trigonal PbV$_{2}$O$_{6}$ [P$\bar{3}$1m, no. 162]
functional: PBEsol+U
calculated band gap: 0.64 eV
observed: PbV2O6 (Pnma): band gap 2.6 eV

cubic CaHfPb$_{2}$O$_{6}$ [F$\bar{4}$3m, no. 216]
functional: HSEsol+SOC
calculated band gap: 3.88 eV

monoclinic Mg$_{2}$SnZnO$_{4}$ [P2/m, no. 10], at 16 GPa
functional: M06-SX
calculated band gap: 0.77 eV

tetragonal MnReIr$_{8}$ [P4/m, no. 83], magnetic configuration: parallel
functional: HSE06
calculated band gap: 0.00 eV